| Formula | Space group | Case | measured | Method | Result |
|---|---|---|---|---|---|
| 1T-hafnium disulfide | #164 | nanosheet, 1 layer | bulk HfS2 (P-3m1): band gap = 2.02 eV (300 K, transmittance and thermoreflectance) | vdW-DF2 | calculated band gap 1.5 eV |
| CoFe | #166 | (10-10) face, 3.6 Å film | - | MEAM (force field) | surface energy 2.3 J/m² |
| HfZrC$_2$ | #123 | - | - | MACE-MPA-0 (machine-learned potential) | volume 13 Å³ per atom |
| bismuth oxytelluride | #139 | - | - | SevenNet-l3i5 (machine-learned potential) | formation energy -0.9 eV per atom |
| 1T-SnSSe | - | nanosheet, 1 layer | - | PBE+D3 | calculated smallest direct gap 1.386 eV |
| beta-Ga2O3 | C2/m | - | formation enthalpy = -1100 kJ/mol (298 K) | revPBE+D3(BJ) | formation energy -1.8 eV per atom |
| Hf$_4$S$_4$TeSe$_3$ | - | nanosheet | - | HSE06 | calculated band gap 1.0 eV |
| TlInIBr | #99 | - | - | PBE | volume 36 Å³ per atom |